Q: What does r2SCAN+SOC give for As2 Ga4 In1 Sb3 (R3m)?
A: The electronic density of states near the Fermi level (within about 0.2 eV) is 0.016 states/eV per atom.

In the lab, BiFeO3 (perovskite) shows a saturation moment per atom of 0.01 μB (in a saturating field, 5 K, weak ferromagnetism of canted antiferromagnet, epitaxial film, SQUID magnetometry).
Task: estimate the DSH result for rhombohedral BiFeO3 (R3c) (+1% biaxial strain in the (10-10) plane).
Answer: net magnetization 0.00 μB per atom

Task: estimate the DFT-r2SCAN result for lanthanum yttrium molybdenum nitride (LaYMo2N6) (Pm) (uniaxial [001] strain of -1.2%).
Answer: minimum optical phonon frequency ω_min at the Γ point (imaginary modes negative) 53.63 cm^-1, direction-averaged optical dielectric constant 7.232 and long-wavelength index of refraction (isotropic average) 2.689

Task: estimate the DFT-PBEsol result for AcCuSeO6 (P312) (on the lattice of AcCuTeO6) (remark: doubtful: two programs disagree under PBEsol).
Answer: net magnetization 0.22 μB per atom

Q: What does DFT-r2SCAN give for Cs3SO4F (P-43m)?
A: The volume is 23.2 Å^3/atom.

Task: estimate the DFT-HSE06 result for barium copper silver oxide (Ba2Cu3AgO4) (C2/m) (at p = 4.5 GPa).
Answer: volume 16.2 Å^3/atom

Experiment gives ScRh3 (Pm-3m) a volume of 14.93 Å³/atom (diffraction).
Task: estimate the DFT-HSE06 result for L12 ScRh3.
Answer: volume 14.6 Å^3/atom

In experiments on unstrained MoP (P-6m2), the band gap is 0 eV (a metal, no gap).
Q: What does HISS give for hexagonal MoP ((11-20) in-plane biaxial strain of -2%)?
A: The theoretical electronic band gap is 0.00 eV.

Task: estimate the DFT (LDA) result for Be2SSe (P-4m2) (at 2 GPa).
Answer: theoretical electronic band gap 2.16 eV

Q: What does DFT-PBEsol give for Hg1 Mg3 S3 Se1 (R3m)?
A: The hole eff. mass (directional harmonic avg.) is 0.380 mₑ, the G_H is 16.54 GPa, the Hill-averaged Young's modulus is 45.12 GPa, the elastic stiffness c11 is 83.98 GPa and the elastic stiffness c12 is 45.28 GPa.

Q: What does DFT-r2SCAN give for FeVF6 (Fm-3m) (on the lattice of FeNbF6) (remark: doubtful: the cells may be in different spin or electronic states, so their differences needn't come from the stated change)?
A: The minimum optical phonon frequency ω_min at the Γ point (imaginary modes negative) is -957.1 cm^-1.

Task: estimate the DFT-r2SCAN result for intermetallic CdRhPdZn (F-43m).
Answer: theoretical electronic band gap 0.00 eV

Task: estimate the DFT-r2SCAN result for As6 Mg4 P1 V1 (Cm).
Answer: minimum optical phonon frequency ω_min at the Γ point (imaginary modes negative) 46.15 cm^-1

Q: What does DFT-r2SCAN give for Al2 Ga1 In1 P1 Sb3 (Amm2)?
A: The minimum optical phonon frequency ω_min at the Γ point (imaginary modes negative) is 34.42 cm^-1.

Q: What does DFT-HSE06 give for intermetallic V4Au3 (P6/mmm)?
A: The electronic density of states near the Fermi level (within about 0.4 eV) is 0.905 states/eV per atom and the highest zone-center phonon frequency of the computed cell is 395.7 cm^-1.

Task: estimate the revTPSS result for intermetallic Y2ZrAl6 (P6/mmm).
Answer: formation energy -0.49 eV atom⁻¹

Q: What does DFT-PBEsol give for intermetallic Ti2RhAl5 (Cmmm)?
A: The elastic Debye temperature θ_D is 554.9 K.

Task: estimate the DFT-PBEsol result for Sc2HgIn (Fm-3m).
Answer: formation energy -0.52 eV atom⁻¹

Task: estimate the DFT-r2SCAN result for yttrium indium selenide (YInSe2) (R-3m).
Answer: CBM effective mass 0.70 mₑ

Task: estimate the SG4 result for ordered In0.5Al0.5S (C2/c).
Answer: formation energy -0.72 eV atom⁻¹

Task: estimate the BEEF-vdW result for Ag2ZnSnSe3S (Cm).
Answer: volume 27.0 Å^3/atom

Q: What does DFT-HSE06 give for As4 B2 Ga1 In1 (Amm2)?
A: The volume is 19.1 Å^3/atom.

Task: estimate the DFT (LDA) result for HgSnSe (Cmme) (-2% biaxial strain in the (001) plane) (remark: without LO-TO splitting).
Answer: highest-frequency Γ mode without LO–TO splitting 128 cm^-1

Task: estimate the DFT-r2SCAN result for IrPt3Rh4 (R-3m) (at 3 GPa) (remark: without LO-TO splitting).
Answer: highest-frequency Γ mode without LO–TO splitting 236 cm^-1

Task: estimate the DFT-PBEsol result for wurtzite InAs (P63mc) (uniaxial [0001] strain of -0.8%).
Answer: minimum optical phonon frequency ω_min at the Γ point (imaginary modes negative) 37.15 cm^-1

Q: What does LAK give for Cs2TeO4 (I4/mmm)?
A: The hole eff. mass (directional harmonic avg.) is 1.710 mₑ.

Task: estimate the DFT-HSE06 result for As1 Ga1 In2 N2 (P3m1) (strained +4.5% in shear between [1-100] and [11-20]).
Answer: theoretical electronic band gap 0.00 eV

Q: What does PET-OMat-S (machine-learned potential) give for cesium rhodium telluride (CsRhTe2) (R-3m)?
A: The G_H is 19.39 GPa, the Hill-averaged Young's modulus is 50.20 GPa, the elastic stiffness c11 is 85.22 GPa, the elastic stiffness c12 is 31.62 GPa, the elastic stiffness c13 is 21.68 GPa and the elastic stiffness c33 is 56.41 GPa.

Q: What does PET-OMAD-S (machine-learned potential) give for BeCdSi2As4 (I-4) (-1.5% uniaxial strain along [001])?
A: The volume is 21.1 Å^3/atom.

Task: estimate the DFT-PBEsol result for Cs4RbCuO2Te (P4/mmm) (+2.25% shear strain between [110] and [001]).
Answer: minimum optical phonon frequency ω_min at the Γ point (imaginary modes negative) 27.13 cm^-1

Task: estimate the DFT-r2SCAN result for Ga3P2As (Pmn21) (on the lattice of Al3P2As).
Answer: mean distance to the closest neighbouring atom 2.379 Å and average distance from the Ga site to its 4 nearest neighbors 2.399 Å

Q: What does DFT-HSE06 give for beryllium zinc selenide (BeZnSe2) (I-42d)?
A: The theoretical electronic band gap is 3.64 eV.